Calculated properties

ZrTaN (P4/nmm) by r²SCAN => bulk modulus K 225 GPa
Ca4CuRh (C2/c) by r²SCAN => bulk modulus K 32 GPa
La2PdPt (P21/m) by r²SCAN => bulk modulus K 79 GPa
Rh2SbSc (I4/mmm) by r²SCAN => bulk modulus K 171 GPa
TaGaAs (P4/nmm) by r²SCAN => bulk modulus K 154 GPa
AgRhSe2 (P63/mmc) by r²SCAN => bulk modulus K 81 GPa
CaO3Sr2 (P-3m1) by r²SCAN => bulk modulus K 100 GPa
C14H15NO2 (P-1) by r²SCAN+rVV10 => bulk modulus K 13 GPa
HfInMgRh (P4mm) by r²SCAN => bulk modulus K 87 GPa
PtRhZn2 (Fm-3m) by r²SCAN => bulk modulus K 200 GPa
La4RhZn (F-43m) by r²SCAN => bulk modulus K 47 GPa
SrZnCo(PO4)2 (P-1) by r²SCAN+U => bulk modulus K 89 GPa
Er6MnTe2 (P-62m) by r²SCAN+rVV10 => bulk modulus K 62 GPa
AuCu2GaSc4 (R-3m) by r²SCAN => bulk modulus K 99 GPa
Nb4PtTa5 (P4/mmm) by r²SCAN => bulk modulus K 202 GPa
EuInNi5 (R-3m) by r²SCAN => bulk modulus K 128 GPa
primitive-mixed CuAu Cu2S4SnZn by r²SCAN => bulk modulus K 78 GPa; vs measured: Cu2S4SnZn (ordered kesterite, I-4): bulk modulus 74 GPa (300 K, high-pressure powder XRD)
Li5O5Sb (C2/m) by r²SCAN => bulk modulus K 103 GPa
As4Cd2Si (Pnma) by r²SCAN => bulk modulus K 52 GPa
IrRh2Y3 (P-3m1) by r²SCAN => bulk modulus K 124 GPa
As5Ca8Se (I-4) by r²SCAN+rVV10 => bulk modulus K 50 GPa
GaHNaP (P3m1) by r²SCAN => bulk modulus K 41 GPa
Al3La2Sc (R-3m) by r²SCAN => bulk modulus K 61 GPa
Ag3AuSe2 (R32) by r²SCAN => bulk modulus K 61 GPa
C3Fe2La2 (C2/m) by r²SCAN => bulk modulus K 102 GPa
MnIn5 (I4/mcm) by r²SCAN => bulk modulus K 46 GPa
InIr2Mg8 (C2/m) by r²SCAN => bulk modulus K 47 GPa
B2O6ScY (R-3) by r²SCAN => bulk modulus K 161 GPa
Hf3Co2Ru (P4/mmm) by r²SCAN => bulk modulus K 169 GPa
CuHf2Pt9 (P4/mmm) by r²SCAN => bulk modulus K 244 GPa
La4InSi3 (Pmm2) by r²SCAN => bulk modulus K 64 GPa
Ag3CrSe4 (P-43m) by r²SCAN+rVV10 => bulk modulus K 22 GPa